Calculated properties

Crystal & Space group & System & measured & Method & Remark & Average volume per atom [A^3/atom] \\
\hline
AuCu3-type YIn$_{3}$ & - & - & volume = 24.33 Å³/atom (diffraction) & GGA-PBE & - & 25.2 \\
ordered InGa$_{0.5}$Al$_{0.5}$S$_{3}$ & P-6m2 & - & - & PW91 & - & 21.5 \\
ordered Hf$_{0.75}$Ti$_{0.25}$S$_{2}$ & I-42m & under 3 GPa & - & CHGNet 0.3.0 (machine-learned potential) & - & 19.4 \\
LaYSc$_{2}$O$_{6}$ & P-3m1 & under biaxial strain of +1.5% in the (0001) plane & - & PET-OMat-S (machine-learned potential) & - & 14.7 \\
Nb2AsP & Imm2 & - & - & GGA-PBE & - & 17.0 \\
MoP & P-6m2 & - & volume = 14.35 Å³/atom (diffraction) & vdW-DF-cx & - & 14.3 \\
ordered GaSe$_{0.75}$S$_{0.25}$ & P3m1 & - & - & DFT-LDA & - & 22.8 \\
Ag$_{6}$GaSb & Pmm2 & uniaxial [100] strain of -1.5% & - & r²SCAN & - & 18.2 \\
ordered Hf$_{0.25}$Zr$_{0.75}$O$_{2}$ & Pmm2 & under biaxial strain of -1% in the (001) plane & - & GGA-PBEsol & - & 10.9 \\
HfSnO$_{4}$ & Cmmm & under biaxial strain of +1.6% in the (100) plane & - & PET-OMat-S (machine-learned potential) & - & 13.0 \\
VMoCo$_{2}$Si$_{2}$ & P-4m2 & under 4.5 GPa & - & SevenNet-l3i5 (machine-learned potential) & - & 13.5 \\
Al$_{4}$N$_{3}$P & P3m1 & - & - & r²SCAN+D3(BJ) & doubtful: the cell may not be fully relaxed & 17.5 \\